First-principles data

Rb(O2)F2 (space group P-1) was studied in r2SCAN+rVV10, where its volume equals 17.1 Å³ per atom.
sodium lithium cobalt nitride (Na$_{3}$Li$_{2}$Co$_{3}$N$_{3}$) (space group P$\bar{6}$2m) was studied in r²SCAN, where its volume equals 14.3 Å³ per atom.
Sc$_{6}$P$_{5}$S (space group C2/m) was studied in r²SCAN, where its volume equals 18.6 Å³ per atom.
Within r²SCAN, W2Mo (space group I4/mmm) is found to have a volume of 15.8 Å³ per atom.
Au$_{5}$Zn$_{2}$Ga$_{2}$ intermetallic (space group C2/m) was studied in r²SCAN, where its volume equals 18.1 Å³ per atom.
Within r²SCAN, Sr$_{2}$Pd$_{4}$InGa$_{3}$ intermetallic (space group P$\bar{4}$m2) is found to have a volume of 20.7 Å³ per atom.
copper magnesium iron oxide (Cu$_{3}$MgFe$_{2}$O$_{8}$) (space group R$\bar{3}$m) was studied in r2SCAN+U, where its volume equals 10.2 Å³ per atom.
Sc$_{4}$Ru$_{3}$Pd intermetallic (space group P4/mmm) was studied in r²SCAN, where its volume equals 16.6 Å³ per atom.
Within r2SCAN+rVV10, EuCl3·6H2O (space group P2/c) is found to have a volume of 11.0 Å³ per atom. In experiments on it, the volume is 11.35 Å³/atom (diffraction).
BaMg$_{6}$Zn$_{6}$ intermetallic (space group Immm) was studied in r²SCAN, where its volume equals 19.7 Å³ per atom.
Within r²SCAN, Cu$_{5}$Au$_{4}$Zn$_{2}$ intermetallic (space group P2/m) is found to have a volume of 14.4 Å³ per atom.
La$_{2}$Fe$_{3}$Sn$_{5}$ intermetallic (space group C2/m) was studied in r²SCAN, where its volume equals 22.8 Å³ per atom.
KH$_{2}$SeI (space group Pmma) was studied in r2SCAN+rVV10, where its volume equals 30.7 Å³ per atom.
Within r²SCAN, calcium platinum oxide (CaPtO$_{3}$) (space group Pnma) is found to have a volume of 11.6 Å³ per atom. In the lab, CaPtO3 (Cmcm) shows a volume of 11.40 Å³/atom (diffraction).
Within r²SCAN, KRhNpS3 (space group Cmcm) is found to have a volume of 23.8 Å³ per atom.
Tl4Ba3O9 (space group R3) was studied in r²SCAN, where its volume equals 17.0 Å³ per atom.